formula & space group & system & functional & remark & result & lab value \\
\hline
Zr3ScS4 & Pm-3m & - & r²SCAN & - & near-Fermi-level density of states (DOS, window half-width ≈ 0.4 eV) 0.652 states/eV per atom & - \\
zirconium cobalt selenide Zr₆CoSe₂ & P6̄2m & - & r²SCAN & doubtful: the k-mesh, or the interpolation on it, may be too coarse & near-Fermi-level density of states (DOS, window half-width ≈ 0.2 eV) 0.557 states/eV per atom & - \\
manganese tungsten boride MnWB & P4/mbm & - & MACE-MPA-0 (machine-learned potential) & - & bulk modulus B 224 GPa & - \\
Na₃BrI₂ & Imm2 & - & GGA-PBEsol & - & static dielectric constant 4.2 & - \\
Fe2Rh5Ni & I4/mmm & - & MACE-MPA-0 (machine-learned potential) & - & atomic volume 13.6 Å3/atom & - \\
In3Bi3Te5Se & Cm & - & GGA-PBEsol & - & bulk modulus B 32 GPa & - \\
Zr2FeCo2 & Immm & - & WC & - & magnetic moment per atom 0.54 μ_B/atom & - \\
Ti & Fm-3m & - & GGA-PBEsol & - & bulk modulus B 117 GPa & Ti (hcp, P63/mmc): bulk modulus = 106 GPa \\
uranium molybdenum carbide UMo₄C₄ & I4/m & - & optB88-vdW & doubtful: it includes the strain energy of another functional's geometry & formation enthalpy -0.26 eV atom⁻¹ & - \\
SrGe₂Te₃ & P3̄m1 & - & r2SCAN+rVV10 & - & electron effective mass m* 0.21 m_e & - \\
manganese gold antimonide MnAu₅Sb & P4/mmm & - & GGA-PBEsol & - & elastic stiffness coefficient c44 32.42 GPa; Hill-averaged Poisson ratio 0.400; longitudinal acoustic velocity (polycrystalline average) 3.283 km s⁻¹; polycrystalline transverse sound velocity 1.342 km s⁻¹; Debye temperature from elastic constants 169.8 K & - \\
AgGa₂PSe₂ & I4̄m2 & +1% biaxial strain in the (001) plane & HSE & - & lattice parameter a 3.960 Å; c-axis lattice parameter 18.10 Å; density 5.106 g/cm^3; average nearest-neighbor distance 2.448 Å; minimum distance from P to its nearest neighbors 2.383 Å; longest P bond length in the first coordination shell 2.383 Å & - \\
CmSi2 & I41/amd & - & HISS & - & near-Fermi-level density of states (DOS, window half-width ≈ 0.2 eV) 0.410 states/eV per atom; spin polarization near E_F -5.08 %; largest local magnetic moment (spin contribution) 6.831 μB & - \\
iron aluminum germanide FeAlGe & I4mm & - & r²SCAN & - & formation enthalpy -0.04 eV atom⁻¹ & - \\
niobium dioxide (NbO₂) & I4₁/amd & -1.5% biaxial strain in the (001) plane & MACE-MPA-0 (machine-learned potential) & - & atomic volume 12.7 Å3/atom & unstrained NbO2 (I41/a): volume = 11.72 Å³/atom (diffraction) \\
Hf-Zr-Pt-Co compound HfZrPtCo & F4̄3m & - & optB88-vdW & - & atomic volume 17.3 Å3/atom & - \\